DFT (PBE) run on Ru₂NiSi₆ (P3̄m1) finished: electronic density of states near the Fermi level (within about 0.2 eV) = 0.416 states/eV per atom
DFT (PBEsol) run on Ta₆PtAl (Pm3̄) (remark: doubtful) finished: electronic density of states near the Fermi level (within about 0.2 eV) = 1.222 states/eV per atom
DFT (PBE) run on titanium arsenide (P6₃/mmc), +2% biaxial (0001) strain at constant perpendicular cell length finished: electronic density of states near the Fermi level (within about 0.2 eV) = 0.520 states/eV per atom, strain energy = 10.16 meV/atom, average in-plane stress (tensile positive) = 4.703 GPa
DFT (PBE) run on In₂PdSn (P3m1) finished: electronic density of states near the Fermi level (within about 0.2 eV) = 0.508 states/eV per atom
DFT (PBEsol) run on Hf2Si (I4/mcm) finished: electronic density of states near the Fermi level (within about 0.2 eV) = 0.418 states/eV per atom
DFT (PBE) run on Fe₃Co₂Ni (Cmmm), lattice parameters set to Fe₃Co₂Pd values finished: electronic density of states near the Fermi level (within about 0.2 eV) = 0.989 states/eV per atom, DOS spin polarization near E_F = -69.33 %, maximum atom-resolved spin moment = 2.910 μ_B
WC run on CoNi (P6₃/mmc), lattice parameters set to CoCu values finished: electronic density of states near the Fermi level (within about 0.2 eV) = 1.115 states/eV per atom, average band velocity magnitude at E_F = 3.155 10⁵ m/s, DOS spin polarization near E_F = -70.97 %, maximum atom-resolved spin moment = 1.775 μ_B [lab value: unstrained CoNi (alloy, Fm-3m): ordered moment 1.8 μB (for Co, neutron diffuse scattering)]
SCAN run on MgCd3 (P-6m2) finished: electronic density of states near the Fermi level (within about 0.2 eV) = 0.337 states/eV per atom
LAK run on Ti₂CN (P4/mmm), under biaxial strain of +0.5% in the (100) plane finished: electronic density of states near the Fermi level (within about 0.2 eV) = 0.301 states/eV per atom, average band velocity magnitude at E_F = 6.367 10⁵ m/s
DFT (PBEsol) run on NbTiSi₄ (Amm2) finished: electronic density of states near the Fermi level (within about 0.2 eV) = 0.419 states/eV per atom
rev-vdW-DF2 run on Ta₃Ge₄Si₂ (C2) finished: electronic density of states near the Fermi level (within about 0.2 eV) = 0.394 states/eV per atom
DFT (PBEsol) run on Pb₂ZnTe₃ (I4̄m2), lattice parameters set to Cd₂ZnTe₃ values (remark: doubtful) finished: electronic density of states near the Fermi level (within about 0.2 eV) = 0.143 states/eV per atom
RPBE run on titanium phosphide (P6₃/mmc), lattice parameters set to TiAs values finished: electronic density of states near the Fermi level (within about 0.2 eV) = 0.489 states/eV per atom
LDA (VWN) run on AlCu (P6̄m2) finished: electronic density of states near the Fermi level (within about 0.2 eV) = 0.242 states/eV per atom, average band velocity magnitude at E_F = 8.529 10⁵ m/s
DFT (PBEsol) run on HfZrNi₂Si₄ (Pm), +1.5% biaxial (001) strain at constant perpendicular cell length finished: electronic density of states near the Fermi level (within about 0.2 eV) = 0.301 states/eV per atom, strain energy = 6.931 meV/atom, average in-plane stress (tensile positive) = 5.413 GPa
revTPSS run on PdNi (R-3m), +1.5% biaxial strain in the (0001) plane finished: electronic density of states near the Fermi level (within about 0.2 eV) = 1.271 states/eV per atom, average band velocity magnitude at E_F = 3.157 10⁵ m/s, DOS spin polarization near E_F = -73.85 %, maximum atom-resolved spin moment = 0.818 μ_B
r2SCAN meta-GGA run on Pt8PI (P-4) finished: electronic density of states near the Fermi level (within about 0.2 eV) = 0.405 states/eV per atom
AM05 run on Ni₃CoAl₆ (P3m1) finished: electronic density of states near the Fermi level (within about 0.2 eV) = 0.380 states/eV per atom
DFT (PBE) run on B1 hafnium carbide, under biaxial strain of +1% in the (001) plane finished: electronic density of states near the Fermi level (within about 0.2 eV) = 0.137 states/eV per atom, strain energy = 4.248 meV/atom, average in-plane stress (tensile positive) = 5.322 GPa
DFT (PBEsol) run on Ag2Ni3Sn2 (C2/m), -1.2% biaxial strain in the (001) plane finished: electronic density of states near the Fermi level (within about 0.2 eV) = 0.599 states/eV per atom, strain energy = 1.712 meV/atom, average in-plane stress (tensile positive) = -1.229 GPa
SCAN run on GaP (P-6m2) finished: electronic density of states near the Fermi level (within about 0.2 eV) = 0.357 states/eV per atom, average band velocity magnitude at E_F = 11.17 10⁵ m/s
DFT-LDA run on zinc thioaluminate, two-dimensional structure finished: electronic density of states near the Fermi level (within about 0.2 eV) = 0.166 states/eV per atom
revTPSS run on CuSe (Fm-3m) finished: electronic density of states near the Fermi level (within about 0.2 eV) = 0.502 states/eV per atom, average band velocity magnitude at E_F = 8.422 10⁵ m/s, ΔE (vs. P63/mmc phase) = -37.32 meV/atom
DFT (PBEsol) run on WMoN₂ (P3̄m1), under biaxial strain of -2% in the (0001) plane finished: electronic density of states near the Fermi level (within about 0.2 eV) = 0.434 states/eV per atom, average band velocity magnitude at E_F = 7.526 10⁵ m/s, strain energy = 18.93 meV/atom, average in-plane stress (tensile positive) = -15.94 GPa
PW91 run on CaZrPd₄P₄ (C2/m), +1% biaxial (100) strain at constant perpendicular cell length finished: electronic density of states near the Fermi level (within about 0.2 eV) = 0.350 states/eV per atom
DFT-LDA run on yttrium phosphide (Fm3̄m) finished: electronic density of states near the Fermi level (within about 0.2 eV) = 0.115 states/eV per atom
r2SCAN meta-GGA run on delta-Pd2Al3 (P-3m1) finished: electronic density of states near the Fermi level (within about 0.2 eV) = 0.214 states/eV per atom, melting temperature = 1410 K [lab value: melting point 940 °C (incongruent)]
DFT (PBEsol) run on Na₂TaBiO₆ (P4/mmm), ε_[100] = -2%, uniaxial (remark: doubtful) finished: electronic density of states near the Fermi level (within about 0.2 eV) = 0.183 states/eV per atom
revPBE+D3(BJ) run on AuBiAsF (P3m1), on the lattice of AuBiPF (remark: doubtful: a control may not isolate what it is meant to, or may not be quite as described) finished: electronic density of states near the Fermi level (within about 0.2 eV) = 0.608 states/eV per atom, average band velocity magnitude at E_F = 4.819 10⁵ m/s
r2SCAN+rVV10 run on 1T-titanium diselenide finished: electronic density of states near the Fermi level (within about 0.2 eV) = 0.202 states/eV per atom, average band velocity magnitude at E_F = 3.425 10⁵ m/s
rev-vdW-DF2 run on Sn₂Si₃C₄Ge (P3m1), under biaxial strain of -2.25% in the (0001) plane finished: electronic density of states near the Fermi level (within about 0.2 eV) = 0.145 states/eV per atom, average in-plane stress (tensile positive) = -8.677 GPa
PW91 run on C15 ScIr₂, +1.6% biaxial (110) strain at constant perpendicular cell length finished: electronic density of states near the Fermi level (within about 0.2 eV) = 0.687 states/eV per atom